Computed values

## Sr3HfTi2O9 (P-3m1), +3% biaxial strain in the (0001) plane
GGA-PBEsol results
lowest optical phonon at the zone centre (negative if imaginary): -98.73 cm⁻¹
mean electronic relative permittivity: 5.653
long-wavelength refractive index (mean over directions): 2.378
birefringence (extraordinary less ordinary index): -0.049

## zinc-blende ZnS, ε_[111] = +0.8%, uniaxial
GGA-PBEsol results
lowest optical phonon at the zone centre (negative if imaginary): 276.9 cm⁻¹
mean electronic relative permittivity: 6.067
long-wavelength refractive index (mean over directions): 2.463
birefringence (extraordinary less ordinary index): 0.010
experiment: unstrained ZnS (F-43m): refractive index 2.364 (at 600 nm, minimum deviation in a prism); unstrained ZnS (wurtzite, P63mc): size of the birefringence 0.02; unstrained ZnS (zincblende, F-43m): electronic permittivity 5

## hexagonal MgSc$_2$C$_2$ (P$\bar{6}$m2), under biaxial strain of +1% in the (0001) plane
MACE-MPA-0 (machine-learned potential) results
lowest optical phonon at the zone centre (negative if imaginary): -72.00 cm⁻¹

## willemite-II Si$_3$N$_4$
LDA results
lowest optical phonon at the zone centre (negative if imaginary): 277.0 cm⁻¹

## rhombohedral ordered Ge$_{0.75}$Si$_{0.25}$ (R3m), under biaxial strain of -1% in the (10$\bar{1}$0) plane
GFN1-xTB (tight binding) results
lowest optical phonon at the zone centre (negative if imaginary): 54.81 cm⁻¹

## tetragonal BaFe$_2$HfO$_6$ (P4/mmm)
MACE-MPA-0 (machine-learned potential) results
lowest optical phonon at the zone centre (negative if imaginary): -209.2 cm⁻¹

## hexagonal ordered Cd$_{0.5}$Zn$_{0.5}$Se (P6$_3$mc), under biaxial strain of +3% in the (0001) plane
PET-OMat-S (machine-learned potential) results
lowest optical phonon at the zone centre (negative if imaginary): 32.44 cm⁻¹

## tetragonal YB$_5$C (P4mm)
MACE-MPA-0 (machine-learned potential) results
lowest optical phonon at the zone centre (negative if imaginary): 133.8 cm⁻¹

## Cd6S3SeTe2 (P3m1)
PET-OMat-S (machine-learned potential) results
lowest optical phonon at the zone centre (negative if imaginary): 15.05 cm⁻¹

## monoclinic ordered Sn$_{0.4}$Si$_{0.6}$ (Cm), under biaxial strain of +2% in the (001) plane
GFN1-xTB (tight binding) results
lowest optical phonon at the zone centre (negative if imaginary): 21.92 cm⁻¹

## orthorhombic SrMgHfTiO$_6$ (Pmmm)
GGA-PBE results
lowest optical phonon at the zone centre (negative if imaginary): -246.6 cm⁻¹

## BiGaSeTe2 (R3m)
optB88-vdW results
lowest optical phonon at the zone centre (negative if imaginary): 36.39 cm⁻¹

## tetragonal NaLaHf$_2$O$_6$ (I$\bar{4}$2m)
SevenNet-l3i5+D3(BJ) (machine-learned potential) results
lowest optical phonon at the zone centre (negative if imaginary): -119.7 cm⁻¹

## hexagonal diamond Si (P6$_3$/mmc), ε_[0001] = +0.8%, uniaxial
LDA results
lowest optical phonon at the zone centre (negative if imaginary): 98.71 cm⁻¹

## monoclinic Ba$_2$SrTi$_3$O$_9$ (Cm)
rigid-ion Morse (force field) results
remark: doubtful
lowest optical phonon at the zone centre (negative if imaginary): 119.7 cm⁻¹

## trigonal Hg$_6$S$_5$Se (P3m1)
PET-MAD-S 1.6 (machine-learned potential) results
lowest optical phonon at the zone centre (negative if imaginary): 14.57 cm⁻¹

## A7 Sb, under biaxial strain of +1.5% in the (0001) plane
PET-MAD-S 1.6 (machine-learned potential) results
lowest optical phonon at the zone centre (negative if imaginary): 112.3 cm⁻¹

## InGaNAs (R3m)
PET-OMat-S (machine-learned potential) results
lowest optical phonon at the zone centre (negative if imaginary): 68.86 cm⁻¹

## rhombohedral B$_5$AsSb$_4$ (R3m)
PET-OMAD-S (machine-learned potential) results
lowest optical phonon at the zone centre (negative if imaginary): 59.51 cm⁻¹

## cubic V$_2$FeSi (Fm$\bar{3}$m)
PET-OMat-S (machine-learned potential) results
remark: not the ground state
lowest optical phonon at the zone centre (negative if imaginary): 136.1 cm⁻¹

## orthorhombic ordered Ta$_{0.5}$Nb$_{0.5}$P (Imm2)
MACE-MPA-0+D3(BJ) (machine-learned potential) results
lowest optical phonon at the zone centre (negative if imaginary): 131.5 cm⁻¹

## LaAs3O8 (Cm)
MACE-MPA-0 (machine-learned potential) results
lowest optical phonon at the zone centre (negative if imaginary): -162.9 cm⁻¹

## cubic AlSb, under biaxial strain of -3.6% in the (001) plane
LDA results
lowest optical phonon at the zone centre (negative if imaginary): 325.0 cm⁻¹

## WMoS$_2$Te$_2$, 2D sheet
PET-OMat-S (machine-learned potential) results
lowest optical phonon at the zone centre (negative if imaginary): 92.34 cm⁻¹